Sr2TaTiO6 (Fm-3m)
functional: revPBE
volume: 13 Å^3/atom

TiWAl6 (C2/m), neutral aluminum-site vacancy (next to 8 Al, 3 Ti and 1 W), 24-atom cell
functional: GGA-PBEsol
density of electronic states g(E) within roughly 0.4 eV on either side of the Fermi level: 0.404 states/eV per atom

Nb2WMoS8 (Pmm2), tantalum substitutional on molybdenum, 1 in 4
functional: SevenNet-0 (machine-learned potential)
remark: doubtful: it includes the strain energy of another functional's geometry
energy of substitution: -0.5 eV

Pt2Ni3Cu, thin (001)-oriented layer, about 12 Å thick ({101} on the underlying tetragonal axes), with Co for the outermost Ni
functional: GGA-PBE
density of electronic states g(E) within roughly 0.2 eV on either side of the Fermi level: 1.230 states/eV per atom
near-EF spin polarization: -52.98 %
maximum site-projected spin moment: 1.780 μ_B

WC-type niobium mononitride(11-20) surface, 5.9 Å film
functional: rev-vdW-DF2
density of electronic states g(E) within roughly 0.2 eV on either side of the Fermi level: 0.619 states/eV per atom

TiSTe (P3m1), isolated sheet, 1 layer
functional: PBE+D3(BJ)
density of electronic states g(E) within roughly 0.2 eV on either side of the Fermi level: 0.446 states/eV per atom

MgMnRh4O8 (F-43m)
functional: HSEsol
maximum site-projected spin moment: 4.035 μ_B

ScGaN2(11-20) surface (P3m1), 10.1 Å film
functional: PET-OMAD-S+D3(BJ) (machine-learned potential)
specific surface energy: 1.8 J/m^2

Sc2In3AlN6 (Pm), gallium substitutional on indium (site 2 of 3), 1 in 6
functional: LDA
calculated widest gap in the density of states around EF: 1.839 eV
calculated electronic gap between occupied and empty levels: 1.839 eV

SrBiS2F (P4/nmm), sheet, 2 layers
functional: SevenNet-l3i5+D3(BJ) (machine-learned potential)
cleavage energy Ecl: 0.7 J/m^2

Ga2AlN3(11-20) surface (P3m1), 4.7 Å film
functional: HSE06@PBE
calculated Eg^dir: 2.658 eV
experiment: Ga2AlN3 (alloy, P63mc): band gap = 4.09 eV (film, photoluminescence peak)

WTiO4(010) surface (Cmmm), 3.4 Å film
functional: GGA-PBEsol
specific surface energy: 1.2 J/m^2